DFT results

- Fe4Co (P-3m1), (10-10) surface, 8.4 Å film: DFT (PBEsol) (remark: doubtful) magnetic moment 0.6 Bohr magnetons per atom
- cubic NpB12 (#225): HSE12s magnetic moment 0.2 Bohr magnetons per atom
- trigonal SrFeO6I (#149): DFT (PBEsol) (remark: not the ground state; doubtful: two programs disagree under PBEsol) magnetic moment 0.6 Bohr magnetons per atom
- trigonal CoPt2Ni3 (#164): r2SCAN+rVV10 magnetic moment 0.8 Bohr magnetons per atom
- tetragonal NdCuAl3 (#107), (100) surface plane, slab thickness = 6.3 Å: DFT (PBEsol) magnetic moment 0.7 Bohr magnetons per atom
- hexagonal CmCl3 (#176), (0001) surface plane, slab thickness = 8.2 Å: optPBE-vdW magnetic moment 1.8 Bohr magnetons per atom
- monoclinic Y5Ru2O12 (#12): HISS magnetic moment 0.3 Bohr magnetons per atom
- Pt5Ni (P-62m), (10-10) surface, 4.1 Å film: hybrid DFT (HSE06) magnetic moment 0.8 Bohr magnetons per atom
- hexagonal CoNi (#187), (11-20) surface plane, slab thickness = 6.1 Å: DFT (PBEsol) magnetic moment 1.3 Bohr magnetons per atom
- trigonal RbMnVBr6 (#149), (11-20) surface plane, slab thickness = 13.3 Å: GAM magnetic moment 0.8 Bohr magnetons per atom
- rhombohedral TbTlSe2 (#166): TM magnetic moment 1.5 Bohr magnetons per atom
- monoclinic Sr2Ru3O8 (#12), (110) surface plane, slab thickness = 10.8 Å: hybrid DFT (HSE06) magnetic moment 0.3 Bohr magnetons per atom
- monoclinic VSnS4 (#14): DFT (r2SCAN) magnetic moment 0.2 Bohr magnetons per atom
- trigonal IrCoPbO6 (#162): DFT-LDA magnetic moment 0.0 Bohr magnetons per atom
- hexagonal MnCo3 (#187): DFT (PBEsol) (remark: doubtful) magnetic moment 0.7 Bohr magnetons per atom; vs experiment: Co0.75Mn0.25 (alloy, Fm-3m): saturation moment per atom 0.5 μB (magnetisation)
- V2MoMn (Fm-3m), (110) surface, 6.2 Å film: DFT (PBEsol) magnetic moment 0.2 Bohr magnetons per atom